Calculated properties

HfTi6N7 in C2/m, -0.8% uniaxial strain along [001]
functional: GFN1-xTB (tight binding)
strain energy per atom: 0.427 meV/atom
σ (uniaxial, tension positive): -2.176 GPa

NiCoO2 in R-3m, under biaxial strain of +1.5% in the (0001) plane
functional: MACE-MPA-0 (machine-learned potential)
strain energy per atom: 3.004 meV/atom
average of the two in-plane principal stresses (tension taken as positive): 2.814 GPa

Mg2CdZnO4 in P4mm
functional: RPBE+D3+U
V/N: 11 Å3/atom

ordered Ba0.5Sr0.5TiO3 in P4/mmm, +1.5% [001] uniaxial strain
functional: rigid-ion Morse (force field)
V/N: 13 Å3/atom

LiAg7O4 in C2/m, +3% biaxial strain in the (100) plane
functional: DFT-PBEsol
strain energy per atom: 3.352 meV/atom
average of the two in-plane principal stresses (tension taken as positive): 1.349 GPa

cubic perovskite SrCoO3 in Pm-3m
functional: DFT-PBE
V/N: 11 Å3/atom
observed: volume 11.23 Å³/atom (diffraction)

ordered Mg0.5Cd0.5S0.75Se0.25 in Cmmm
functional: DFT-r2SCAN
conduction-band effective mass: 0.21 m_e

germanium(II) fluoride in P41212
functional: DFT-PBEsol
crystallographic density D_x: 3.854 g/cm³
mean nearest-neighbour distance: 1.892 Å
a-axis lattice constant: 4.909 Å
c: 7.911 Å
⟨d_NN⟩ (Ge site, 4-fold coordination): 2.060 Å
observed: GeF2 (orthorhombic, P212121): density 3.64 g/cm³ (298 K)

Ru2RhNi in Pmmm
functional: AM05
remark: doubtful: it includes the strain energy of another functional's geometry
E_form: 0.1 eV/atom

RuAg in P-6m2
functional: DFT (LDA)
average Fermi velocity: 3.159 10⁵ m/s

cubic strontium titanium trioxide in Pm-3m, ε = -4.5% along [111], all other strain components zero
functional: DFT (LDA)
strain energy per atom: 29.12 meV/atom
σ (uniaxial, tension positive): -18.25 GPa

SnPt3SSe7 in P3m1, under biaxial strain of +0.8% in the (0001) plane
functional: r²SCAN+rVV10
electronic DOS in a window of about ±0.4 eV centered on the Fermi energy: 0.172 states/eV per atom